Calculated properties

Q: What does r2SCAN meta-GGA give for BaRh2GeAs (I4mm) (-1.5% biaxial strain in the (001) plane) (remark: without LO-TO splitting)?
A: The top optical phonon is 272 cm⁻¹.

Q: What does DFT (PBEsol) give for K2SrCdCl6 (potassium strontium cadmium chloride) (Fm-3m) (remark: without LO-TO splitting)?
A: The top optical phonon is 293 cm⁻¹.

Q: What does PET-OMat-S (machine-learned potential) give for intermetallic NbTi2Ru (P4/mmm) (remark: without LO-TO splitting)?
A: The top optical phonon is 291 cm⁻¹.

Q: What does DFT (PBEsol) give for Ba2LaBiO6 (C2/m) (remark: without LO-TO splitting)?
A: The top optical phonon is 630 cm⁻¹.

Q: What does DFT (PBEsol) give for alpha-silver gallium oxide (uniaxial [11-20] strain of +1%) (remark: without LO-TO splitting)?
A: The top optical phonon is 651 cm⁻¹.
In the lab, unstrained AgGaO2 (3-layer polytype, R-3m) shows a highest zone-centre phonon of 674 cm⁻¹ (powder, Raman).

Q: What does AM05 give for Ba2SeH2 (I4/mmm) (remark: without LO-TO splitting)?
A: The top optical phonon is 843 cm⁻¹.

Q: What does HSE06 hybrid DFT give for L12 Pt3In (Pm-3m) (uniaxial [111] strain of +1.5%) (remark: without LO-TO splitting)?
A: The top optical phonon is 184 cm⁻¹.

Q: What does rVV10 give for Sb2OSe2 (C2/m) (remark: without LO-TO splitting)?
A: The top optical phonon is 543 cm⁻¹.

Task: estimate the r2SCAN meta-GGA result for fergusonite lanthanum niobate (remark: without LO-TO splitting).
Answer: top optical phonon 803 cm⁻¹
Measurements on it find a highest zone-centre phonon of 803.4 cm⁻¹ (monoclinic fergusonite, powder, 300 K, Raman spectroscopy).

Q: What does SevenNet-l3i5 (machine-learned potential) give for Ag2CuSiS4 (I-4) (remark: without LO-TO splitting)?
A: The top optical phonon is 450 cm⁻¹.

Q: What does r2SCAN+D3(BJ)-ATM give for ScCu2AlO4 (scandium copper aluminum oxide) (P-3m1) (remark: without LO-TO splitting)?
A: The top optical phonon is 778 cm⁻¹.

Q: What does rVV10 give for cinnabar (mercury sulfide) (under biaxial strain of +1.6% in the (11-20) plane, other dimensions fixed) (remark: without LO-TO splitting)?
A: The top optical phonon is 312 cm⁻¹.
Experiment gives unstrained HgS (cinnabar, P3121) a highest zone-centre phonon of 347.6 cm⁻¹ (powder, Raman spectroscopy).